DFT (PBE) predicts that stangersite (SnGeS3) has a mean atomic volume of 28.3 Å³/atom. Experiment gives it a volume of 24.47 Å³/atom (diffraction).

DFT (PBE) gives Co4NiPt (P-6) a mean atomic volume of 11.8 Å³/atom.

r2SCAN meta-GGA gives potassium hexafluoroiridate(V) (R-3) a mean atomic volume of 14.6 Å³/atom.

r2SCAN+rVV10 gives thallium tetrachloroaurate (I4/mcm) a mean atomic volume of 28.6 Å³/atom. In experiments on TlAuCl4 (C2/c), the volume is 28.26 Å³/atom (diffraction).

DFT (PBE) gives Na3Hg2 (P42/mnm) a mean atomic volume of 28.9 Å³/atom. As measured, it has a volume of 27.57 Å³/atom (193 K, diffraction).

r2SCAN meta-GGA gives CsLuS2 (P63/mmc) a mean atomic volume of 27.8 Å³/atom.

r2SCAN+U gives Lu2Mn7O10 (Cmc21) a mean atomic volume of 11.5 Å³/atom.

DFT (PBE) gives β-lithium antimonide a mean atomic volume of 17.6 Å³/atom. Experiment gives Li3Sb (Fm-3m) a volume of 17.64 Å³/atom (diffraction).